First-principles data

We ran DFT (r2SCAN) on Al7 Ge2 in R-3m and found that its cell volume per atom is 16.6 Å³/atom. We ran r²SCAN+rVV10 on antiperovskite Sr3SnO and found that its cell volume per atom is 26.9 Å³/atom. We ran hybrid DFT (HSE06) on Ba1 La2 O4 in Fd-3m and found that its cell volume per atom is 20.5 Å³/atom. When Bi1 O4 Y1 in Cmmm is calculated with r²SCAN+rVV10, the cell volume per atom is 14.3 Å³/atom. We ran hybrid DFT (HSE06) on Ag1 Cu1 Si1 Te4 Zn1 in Pc and found that its cell volume per atom is 28.5 Å³/atom. We ran r²SCAN+rVV10 on Al2 Ge3 P8 Zn3 in I-43m and found that its cell volume per atom is 20.0 Å³/atom. When K3 Sn1 Te3 in C2/m is calculated with r²SCAN+rVV10, the cell volume per atom is 39.7 Å³/atom. Experiment gives K3 Sn1 Te3 (P21/c) a volume of 40.08 Å³/atom (diffraction). We ran r²SCAN+U on Fe11 O17 in C2/c and found that its cell volume per atom is 10.1 Å³/atom.